Calculated properties

As measured, unstrained BN (hexagonal, P63/mmc) has a band gap of 6.4 eV (approximate). With GW (G0W0@PBE), we obtain for w-boron nitride (+2.4% biaxial strain in (0001), no Poisson relaxation) a calculated band gap of 6.90 eV. Calculations on W3ReO12 [Cm] (at 5 GPa) with MS2 yield a calculated band gap of 0.00 eV. Calculations on W2MoO9 [Cmmm] (+3% uniaxial strain along [001]) with HSE06@PBE yield a calculated band gap of 1.81 eV. In the lab, unstrained LaAlO3 (R-3c) shows a band gap of 5.6 eV (single crystal, optical measurement). With HSE06, we obtain for cubic lanthanum aluminum oxide [#221] (+2.25% biaxial strain in (001), no Poisson relaxation) a calculated band gap of 4.61 eV. With PBEsol, we obtain for rhombohedral NbAgS3 [#161] (uniaxially strained by +3.6% along [1-100]) a calculated band gap of 0.16 eV. With LDA, we obtain for orthorhombic AlGa3Sb2As2 [#25] (under biaxial strain of +2% in the (100) plane) a calculated band gap of 0.00 eV. Calculations on tetragonal TiZrSr2O6 [#123] (at a pressure of 5 GPa) with PBE yield a calculated band gap of 2.43 eV. With GW (G0W0@PBE), we obtain for cubic Al3ScN4 [#221] a calculated band gap of 3.55 eV.